When hexagonal Bi2NiV6 in P-62m (in the Ti6NiBi2 lattice) is calculated with DFT-PBEsol, the single-crystal elastic constant C13 is 42.78 GPa, the single-crystal elastic constant C33 is 67.90 GPa, the single-crystal elastic constant C44 is 20.92 GPa, the largest atomic spin magnetic moment is 0.252 Bohr magnetons, the Poisson's ratio from the Hill-averaged bulk and shear moduli is 0.328 and the longitudinal sound speed in the polycrystalline material is 3.212 km s⁻¹. We ran LDA+U on rhombohedral F6KU in R-3 (remark: doubtful; without LO-TO splitting) and found that its maximum zone-center phonon frequency (no LO-TO splitting) is 602 cm-1. We ran DFT-PBEsol on Au (-2.4% uniaxial strain parallel to [110]) and found that its electronic DOS in a window of about ±0.2 eV centered on the Fermi energy is 0.281 states/eV per atom and its Fermi velocity averaged over the Fermi surface is 13.53 10⁵ m/s. We ran DFT-HSE06 on orthorhombic ClCs2CuI5Mn in Fmm2 (moments aligned ↑↑↓) and found that its magnetization M is 0.13 μ_B/atom. We ran DFT-PBEsol on monoclinic O4TaY in P2_1 and found that its hole effective mass m_h* harmonically averaged over directions is 1.875 m_e, its Voigt–Reuss–Hill shear modulus is 87.81 GPa, its E_Hill is 224.4 GPa, its Poisson's ratio from the Hill-averaged bulk and shear moduli is 0.278 and its longitudinal sound speed in the polycrystalline material is 6.018 km s⁻¹. In the lab, O4TaY (P2/c) shows a Young's modulus of 182 GPa (film, nanoindentation). We ran GLLB-SC on BaNa2GeSSe3 in Cm and found that its hole effective mass m_h* harmonically averaged over directions is 1.155 m_e. We ran EAM (force field) on monoclinic Fe3NiPt2 in C2/m and found that its Voigt–Reuss–Hill shear modulus is 42.60 GPa, its E_Hill is 118.1 GPa, its Poisson's ratio from the Hill-averaged bulk and shear moduli is 0.386, its longitudinal sound speed in the polycrystalline material is 4.026 km s⁻¹, its transverse acoustic velocity v_T in polycrystalline form is 1.734 km s⁻¹ and its elastic-constant Debye temperature T_D is 254.5 K. We ran r2SCANh on trigonal Mo2SeTe7W2 in P3m1 and found that its calculated energy gap is 0.90 eV. We ran rev-vdW-DF2 on trigonal AlInO6Si2 in P312 (remark: doubtful: the cell is unstable against strain in DFT) and found that its single-crystal elastic constant C11 is 245.3 GPa, its single-crystal elastic constant C12 is 88.42 GPa, its single-crystal elastic constant C13 is 4.57 GPa, its single-crystal elastic constant C33 is 15.80 GPa and its single-crystal elastic constant C44 is -10.27 GPa. We ran r2SCAN+rVV10 on tetragonal MnPb4Se2Te3 in I4mm (-1.2% biaxial strain parallel to (001)) (remark: not the ground state) and found that its magnetization M is 0.50 μ_B/atom. When orthorhombic LaO6Sc3 in Imm2 (+1% biaxial strain parallel to (010)) is calculated with mBJ, the hole effective mass m_h* harmonically averaged over directions is 1.443 m_e. When triclinic Al5AsGaN5 in P1 (+1.2% biaxial strain parallel to (001)) is calculated with r2SCAN+D3(BJ)-ATM, the CBM effective mass is 0.26 m_e. We ran HSEsol on YCr2AlO6 in R3 (R3 order with 50% unlike pairs) (remark: not the ground state) and found that its magnetization M is 0.60 μ_B/atom. We ran DFT-r2SCAN on monoclinic Cu4PtRh3 in P2/m (in the Co3PtCu4 lattice) and found that its electronic DOS in a window of about ±0.2 eV centered on the Fermi energy is 0.745 states/eV per atom. We ran DFT-PBEsol on LaCuCoP2 in I-4m2 and found that its reflectivity at 589 nm is 43.30 %, its n(589 nm) is 2.750, its absorption index k at 589 nm is 2.310, its n(193 nm) is 1.960 and its absorption index k at 193 nm is 2.102. We ran DFT-PBEsol on MnRu3Al2 in P4/mmm (remark: not the ground state) and found that its magnetization M is 0.36 μ_B/atom.